Simulation summary

In experiments on VB2 (P6/mmm), the formation enthalpy is -203.7 kJ/mol (298 K, phase equilibria). With r2SCAN meta-GGA, we obtain for AlB2-type VB2 (P6/mmm) a formation energy of -0.78 eV/atom. Calculations on HfTaSi (Ima2) with MACE-MPA-0 (machine-learned potential) yield a formation energy of -0.64 eV/atom. With DFT (PBEsol), we obtain for B2NP (P3m1) a formation energy of -0.34 eV/atom. With r2SCAN meta-GGA, we obtain for Rb3TaO8 (I-42m) a formation energy of -1.60 eV/atom. With r2SCAN meta-GGA, we obtain for ZnHgSeTe (R3m) (remark: doubtful: it includes the strain energy of another functional's geometry) a formation energy of -0.39 eV/atom. With r2SCAN+SOC, we obtain for PtCu2 (I4/mmm) (remark: doubtful: it includes the strain energy of another functional's geometry) a formation energy of -0.12 eV/atom. Calculations on ScGaN2 (R-3m) with DFT (PBEsol) yield a formation energy of -1.10 eV/atom. With DFT (PBEsol), we obtain for ZrTa3C4 (Pm-3m) a formation energy of -0.74 eV/atom. Calculations on HfWC2 (P-3m1) with DFT (PBEsol) yield a formation energy of -0.14 eV/atom. With DFT-LDA, we obtain for VZrTiN3 (I4mm) (remark: doubtful: it includes the strain energy of another functional's geometry) a formation energy of -1.84 eV/atom. With r2SCAN meta-GGA, we obtain for NbTaN2 (P-3m1) a formation energy of -1.10 eV/atom. Calculations on RuIrGeV (P4mm) with r2SCAN+SOC yield a formation energy of -0.23 eV/atom. As measured, HfN (Fm-3m) has a formation enthalpy of -1.91 eV/atom (B1, 298 K). With DFT (PBE), we obtain for rock-salt HfN a formation energy of -1.75 eV/atom. Calculations on CsRb3Br4 (Pm-3m) with DFT (PBE) yield a formation energy of -1.84 eV/atom. Calculations on CuPt-type InGaP2 with DFT (PBEsol) yield a formation energy of -0.27 eV/atom. Calculations on SiGe (P-6m2) with r2SCAN meta-GGA yield a formation energy of 0.03 eV/atom. With DFT (PBE), we obtain for Sn4Sb3As (Pm-3m) a formation energy of 0.02 eV/atom. With PET-OMat-S (machine-learned potential), we obtain for TaWSi4 (Cmmm) a formation energy of -0.35 eV/atom. With MACE-MPA-0 (machine-learned potential), we obtain for In2Sn (Fm-3m) a formation energy of 0.06 eV/atom. Calculations on Mo2AsP (P-6m2) with DFT-LDA yield a formation energy of -0.52 eV/atom. Calculations on TaNbC2 (R-3m) with DFT-LDA yield a formation energy of -0.66 eV/atom. With DFT-LDA, we obtain for MoZrTiN3 (I4mm) (remark: doubtful: it includes the strain energy of another functional's geometry) a formation energy of -1.60 eV/atom. With DFT (PBE), we obtain for Ga2InP3 (P3m1) a formation energy of -0.33 eV/atom. With PET-OMAD-S (machine-learned potential), we obtain for Sc4Ag3Rh (Im-3m) a formation energy of -0.45 eV/atom.